Calculated properties

r²SCAN predicts that the (100) surface of HfPt8 (space group I4/mmm) (12.6 Å film) has a surface formation energy of 2.27 J m⁻². HSE12s predicts that a (101)-oriented CoCuSn$_4$ surface (space group #123) (3.6-Å-thick slab) (remark: doubtful: the cells may be in different spin or electronic states, so their differences needn't come from the stated change) has a work function Φ of 4.25 eV. r²SCAN+D3(BJ) predicts that 1T-PtSe$_2$ (space group #164) has a lattice parameter a of 3.730 Å and a cell parameter along the c axis of 5.226 Å. Measurements on it find a = 3.728, c = 5.081 Å (1T). PBEsol predicts that La$_5$Si$_2$O$_{12}$ (space group #12) has an elastic Debye temperature θ$_D$ of 426.2 K. vdW-DF3-opt1 gives Hf$_3$Zr$_3$FeSn$_2$ (space group #189) a density of states within about 0.4 eV of the Fermi energy of 0.963 states/eV per atom. LDA gives a (110)-oriented MoAl surface (space group #227) (8.7-Å-thick slab) a work function Φ of 4.97 eV. r²SCAN+SOC gives Cd substituting for Ti (7-fold site) in Ti$_3$B$_4$ (space group #12) (1/15 substitution) (remark: doubtful: it includes the strain energy of another functional's geometry) a substitutional energy of 3.91 eV. HSE06 predicts that Sb substituting for Se (site 1 of 3) in CdHgSeTe (space group #156) (1/9 substitution) has a substitutional energy of 1.56 eV. r²SCAN predicts that the neutral C vacancy in La$_9$In$_3$C$_2$ (space group #164) (28-site supercell, all Δμ = 0 relative to the elemental phases) has a formation energy E$_f$ of 1.24 eV. MS0 predicts that a (100)-oriented Ta$_2$RuPt surface (space group #139) (8.1-Å-thick slab) has a work function Φ of 4.58 eV. r²SCAN gives As substituting for Al (5-fold site) in Al$_2$SiO$_5$ (space group #58) (1/16 substitution) a computed largest energy gap near the Fermi level of 3.366 eV and a computed occupied-unoccupied gap of 3.366 eV. In the lab, undoped Al2SiO5 (andalusite, Pnnm) shows a band gap of 9.2 eV (300 K, normal-incidence specular reflectance). r²SCAN gives Ge substituting for Ga in Ca$_3$GaO (space group #221) (1/8 substitution) a lattice parameter a of 4.764 Å, an average bond length at the dopant site (12 nearest neighbors) of 3.338 Å and a per-atom volume change ΔV/V$_0$ of -0.658 %. vdW-DF-cx gives hexagonal InGaO$_3$ a computed largest energy gap near the Fermi level of 1.485 eV and a computed occupied-unoccupied gap of 1.485 eV. In experiments on InGaO3 (β-Ga2O3 type, C2/m), the band gap is 3.3 eV (approximate). r²SCAN+D4 gives CaPS$_3$ (space group #148) a conduction-band effective mass of 0.91 m_e. r²SCAN+SOC gives Cd substituting for Zn (14-fold site) in Cu4Zn8Sn (space group C2/m) (1 in 16) a density of states within about 0.4 eV of the Fermi energy of 0.284 states/eV per atom. MACE-MPA-0 (machine-learned potential) predicts that the neutral Lu vacancy in LuCu$_2$O$_4$ (space group #88) (28-site supercell, all Δμ = 0 relative to the elemental phases) has a formation energy E$_f$ of 10.94 eV. MS-PBEl predicts that a (100)-oriented AuAg$_2$Sn surface (space group #119) (8.6-Å-thick slab) has a work function Φ of 4.25 eV. PBEsol gives Ba5Ta2Nb2O15 (space group P3m1) a conduction-band effective mass of 0.92 m_e. optB88-vdW gives K3ReH6 (space group Fm-3m) a largest local magnetic moment (spin contribution) of 1.761 Bohr magnetons. rev-vdW-DF2 predicts that AsSeCl (space group P3m1) has a hole conductivity effective mass (directional harmonic mean) of 0.784 m_e, a G$_H$ of 18.35 GPa, a Young's modulus E in the Hill approximation of 45.86 GPa, an elastic tensor component C$_{11}$ of 85.72 GPa and an elastic tensor component C$_{12}$ of 23.29 GPa. r²SCAN gives Pt substituting for Cu (site 1 of 3) in Ca$_4$Cu$_3$Al (space group #25) (1/12 substitution) a lattice parameter a of 4.177 Å, a b of 4.329 Å, a cell parameter along the c axis of 10.96 Å, an average bond length at the dopant site (2 nearest neighbors) of 2.570 Å and a per-atom volume change ΔV/V$_0$ of -0.331 %. r²SCAN predicts that Y$_5$Sc$_3$As$_7$P (space group #160) has a formation energy from the elements of -1.74 eV per atom. HISS gives a neutral Se interstitial in SnGe4SSe4 (space group Cm) (30-atom cell) a computed largest energy gap near the Fermi level of 0.484 eV and a computed occupied-unoccupied gap of 0.484 eV. r²SCAN predicts that TiNb (space group #221) has a lattice parameter a of 3.260 Å, a theoretical density of 6.749 g cm⁻³, a ⟨d$_{NN}$⟩ of 2.823 Å and a smallest interatomic separation of 2.823 Å. vdW-DF-C09 predicts that the (100) surface of In3PAs2 (space group Imm2) (6.4 Å film) has an IP of 5.03 eV. r²SCAN predicts that Bi substituting for Cu (site 1 of 2) in Cu$_2$ZnSnS$_4$ (space group #82) (1/10 substitution) has a lattice parameter a of 5.494 Å, a cell parameter along the c axis of 11.01 Å, an average bond length at the dopant site (4 nearest neighbors) of 2.702 Å and a per-atom volume change ΔV/V$_0$ of 4.809 %. LDA gives an isolated sheet of Hf$_2$SiAsTe$_2$ (space group #115) (1L) a formation energy from the elements of -0.76 eV per atom. HISS gives the neutral Ga vacancy (5-fold site) in La$_2$Pt$_4$NiGa$_3$ (space group #115) (supercell of 30 atoms) a density of states within about 0.4 eV of the Fermi energy of 0.419 states/eV per atom. PBEsol+D3(BJ) gives the neutral Cd vacancy (site 2 of 2) in Cd$_2$SnGeAs$_4$ (space group #82) (32-site supercell, all Δμ = 0 relative to the elemental phases) (remark: doubtful: it includes the strain energy of another functional's geometry) a formation energy E$_f$ of 2.23 eV. PBEsol predicts that VNi$_2$Ge (space group #11) has a density of states within about 0.2 eV of the Fermi energy of 0.793 states/eV per atom, a G$_H$ of 42.19 GPa, a Young's modulus E in the Hill approximation of 118.2 GPa, a VRH Poisson's ratio of 0.401, a longitudinal sound speed in the polycrystalline material of 5.512 km s⁻¹ and an aggregate shear-wave velocity V$_S$ of 2.239 km s⁻¹. PET-OMat-S (machine-learned potential) gives ZrTiPt$_{10}$ (space group #12) an aggregate shear-wave velocity V$_S$ of 2.104 km s⁻¹ and an elastic Debye temperature θ$_D$ of 280.0 K. MACE-MPA-0 (machine-learned potential) predicts that the neutral Mg vacancy (site 1 of 3) in Mg$_3$GaAlN$_4$ (space group #9) (36-site supercell, all Δμ = 0 relative to the elemental phases) (remark: doubtful: a label or description may not fit the structure that was computed) has a formation energy E$_f$ of 2.00 eV.